Simulation summary

Within DFT (PBEsol), CoNiPt2 [#123] is found to have a computed band gap of 0.00 eV.
Within DFT (PBEsol), R-niobium pentoxide (ε_[001] = -2%, uniaxial) is found to have a computed band gap of 1.97 eV. Experimentally, Nb2O5 (phase not stated) has a band gap of 3.4 eV (n-type).
Within PBEsol+DMFT, hexagonal molybdenum ditelluride (strained +3.6% in shear between [11-20] and [0001]) is found to have a computed band gap of 0.76 eV. Experimentally, unstrained MoTe2 (P63/mmc) has a band gap of 1.0 eV (single crystal, resistivity versus temperature).
LaSbZn2 [#123] was studied in HSE06 hybrid DFT, where its computed band gap equals 0.00 eV.
AuNi5Sn6 [#148] ((0001) biaxial strain, ε = -1.5%) was studied in HSE06 hybrid DFT, where its computed band gap equals 0.00 eV.
Nb2W3Ta4 [P-3m1] was studied in r2SCAN+SOC, where its computed band gap equals 0.00 eV.
Within HSE06 hybrid DFT, Y2O3 (yttrium oxide) [#194] is found to have a computed band gap of 4.96 eV. In the lab, Y2O3 (bixbyite, Ia-3) shows a band gap of 5.5 eV.
Within HSE12, InHBrI [R3m] (remark: doubtful: the result may owe much to the strain of another method's geometry) is found to have a computed band gap of 0.00 eV.
Within RS-DDH, AgAlSe2 (silver aluminum selenide) [#115] ((001) biaxial strain, ε = -1.5%) is found to have a computed band gap of 1.84 eV. In the lab, unstrained AgAlSe2 (I-42d) shows a band gap of 2.7 eV (powder, diffuse reflectance).
InSbO4 (indium antimonate) [#14] was studied in GAM, where its computed band gap equals 1.08 eV.
Within r2SCAN meta-GGA, Al2Se5 [#87] (ε_[100] = -1%, uniaxial) is found to have a computed band gap of 1.90 eV.
Within M06-2X, TiSiO4 [I-4m2] is found to have a computed band gap of 9.48 eV.
AuH5Na2 [#107] was studied in PBEsol+SOC, where its computed band gap equals 0.85 eV.
famatinite Cu3S4Sb [#121] was studied in mBEEF, where its computed band gap equals 0.00 eV. In the lab, it shows a band gap of 0.74 eV (famatinite, 298 K).
Within HSE06 hybrid DFT, CsF6RbTe [#143] (ε_biax = +1% in the (0001) plane, all other strains zero) is found to have a computed band gap of 6.27 eV.
YCrO3 (yttrium chromite) [#167] was studied in PBEsol+DMFT (remark: not the ground state), where its computed band gap equals 2.29 eV.
Rb2NaTcO4 [I-4] was studied in DFT (PBEsol), where its computed band gap equals 0.53 eV.
Within HSE06 hybrid DFT, mazorite (Ba3O8P2) (strained +2.25% in shear between [1-100] and [11-20]) is found to have a computed band gap of 7.03 eV.
Within HSE12, Ag2NiSn2 [#187] is found to have a computed band gap of 0.00 eV.
Within WC, In3Ni2 [#164] ((11-20) biaxial strain, ε = +2%) is found to have a computed band gap of 0.00 eV.
Within HSE06 hybrid DFT, Mg4S2SeTe [I-42m] is found to have a computed band gap of 3.12 eV.
BaSnTe2 [#123] was studied in HSE06 hybrid DFT, where its computed band gap equals 1.00 eV.
CrN3NbW [#156] was studied in r2SCAN meta-GGA (remark: not the ground state; doubtful), where its computed band gap equals 0.00 eV.
CrTa7 [#65] was studied in HSE06 hybrid DFT, where its computed band gap equals 0.00 eV.